Computed values

| crystal | space group | method | remark | volume per atom [Å³/atom] | measured |
|---|---|---|---|---|---|
| CaZn2N2 | P-3m1 | r2SCAN0 | - | 12 | - |
| V4O7 | P-1 | vdW-DF2 | - | 11 | volume = 10.04 Å³/atom (diffraction) |
| powellite (CaMoO4) | - | r2SCAN+rVV10 | - | 13 | volume = 12.98 Å³/atom (diffraction) |
| RbC8 | Fddd | rev-vdW-DF2 | - | 13 | - |
| Ir2S3 | Pbcn | OFR2 | - | 16 | - |
| A15 Cr3Ir | - | rev-vdW-DF2 | - | 12 | volume = 12.71 Å³/atom (diffraction) |
| B2 YIr | Pm-3m | BLYP | - | 21 | volume = 19.65 Å³/atom (diffraction) |
| Co2MnSn | Fm-3m | BEEF-vdW | - | 14 | volume = 13.57 Å³/atom (diffraction) |
| Heusler Ni2HfGa | - | DFT-r2SCAN | - | 14 | volume = 13.81 Å³/atom (diffraction) |
| monoclinic NiP2 | C2/c | r2SCAN+D3 | D3 may have made this false | 14 | volume = 14.50 Å³/atom (diffraction) |
| GdPt | Pnma | DFT-r2SCAN | - | 23 | volume = 22.25 Å³/atom (diffraction) |
| rock-salt YbSe | Fm-3m | OFR2 | - | 24 | volume = 22.67 Å³/atom (diffraction) |
| SnP2S6 | R3 | AM05 | it relaxed far from the starting structure | 38 | - |
| LiCa3OsO6 | R-3c | r2SCAN+rVV10 | - | 12 | volume = 12.17 Å³/atom (290 K, diffraction) |
| β-NiS | - | r2SCAN0 | - | 15 | volume = 13.96 Å³/atom (diffraction) |
| rock-salt GdAs | - | rev-vdW-DF2 | - | 25 | volume = 25.08 Å³/atom (diffraction) |
| orthorhombic perovskite ScAlO3 | - | AM05 | - | 9 | volume = 9.30 Å³/atom (diffraction) |
| Os2Si3 | Pbcn | DFT-r2SCAN | - | 14 | volume = 13.74 Å³/atom (diffraction) |
| GdN | Fm-3m | LAK | - | 16 | volume = 15.62 Å³/atom (diffraction) |
| NbCo3 | P63mc | DFT-PBE | - | 12 | - |
| La3Ni | Pnma | PBE+D3 | - | 29 | - |
| K2EuSiSe5 | P21/c | r2SCAN+D4 | - | 28 | volume = 28.44 Å³/atom (171 K, diffraction) |
| CeB4 | P4/mbm | PET-OMATPES (a learned potential that was trained on r2SCAN), at its own relaxed structure and not DFT's | - | 10 | volume = 10.62 Å³/atom (diffraction) |
| wurtz-kesterite Li2ZnSnSe4 | - | PBE+D3 | - | 24 | volume = 24.45 Å³/atom (296 K, diffraction) |